CuF₂ (Pbca, No. 61) (+0.5% uniaxial strain along [100]) was studied in r2SCAN+D3(BJ), where its atomic volume equals 11 Å^3/atom. In the lab, unstrained CuF2 (P21/c) shows a volume of 11.45 Å³/atom (diffraction).

PbBi (P4/mmm) was studied in optB88-vdW, where its atomic volume equals 33 Å^3/atom.

Within r2SCAN+rVV10, NbSe₂ (P6₃/mmc, No. 194) (at 1 GPa) is found to have an atomic volume of 22 Å^3/atom. When NbSe2 (P63/mmc) at ambient pressure is measured, the volume is 21.44 Å³/atom (diffraction).

ordered Sn₁.₅Ge₁.₅N₄ (C2, No. 5) was studied in PET-MAD-S 1.6 (machine-learned potential), where its atomic volume equals 13 Å^3/atom.

Within MACE-MPA-0 (machine-learned potential), NiGe (F4̄3m, No. 216) is found to have an atomic volume of 19 Å^3/atom. When NiGe (Pnma) is measured, the volume is 13.40 Å³/atom (diffraction).

Within rigid-ion Morse (force field), rutile GeO2 (P42/mnm) (started as rutile) is found to have an atomic volume of 9 Å^3/atom. As measured, it has a volume of 9.22 Å³/atom (diffraction).

HfRu₂NiSi₄ (Pm, No. 6) (+0.5% uniaxial strain along [001]) was studied in DFT-r2SCAN, where its atomic volume equals 14 Å^3/atom.

Within AM05, CdHgTe2 (Pmc21) (+3.6% uniaxial strain along [100]) is found to have an atomic volume of 35 Å^3/atom.

Ti₂NbN₃ (P3̄m1, No. 164) was studied in PET-MAD-S 1.6 (machine-learned potential), where its atomic volume equals 10 Å^3/atom.

Mg₂CdZnO₄ (P4mm, No. 99) was studied in MACE-MPA-0 (machine-learned potential), where its atomic volume equals 11 Å^3/atom.

Li₅AgTe₃ (P6̄2m, No. 189) was studied in PET-OMAD-S (machine-learned potential), where its atomic volume equals 24 Å^3/atom.

CaAl₂Si₂ (P3̄m1, No. 164) was studied in SCAN, where its atomic volume equals 21 Å^3/atom. In experiments on it, the volume is 21.11 Å³/atom (diffraction).

Fe₂Si₃ (P4̄c2, No. 116) (+1.5% biaxial strain in the (001) plane) was studied in DFT-PBEsol, where its atomic volume equals 12 Å^3/atom.

PbFe₂SnO₆ (Fm3̄m, No. 225) was studied in DFT-PBEsol, where its atomic volume equals 11 Å^3/atom.

Hf₂V₃In₄ (P6₃/mcm, No. 193) was studied in DFT-PBE, where its atomic volume equals 20 Å^3/atom.

Within DFT-PBE, Ti3IrSi4 (Pm) (-1% biaxial strain in the (001) plane) is found to have an atomic volume of 15 Å^3/atom.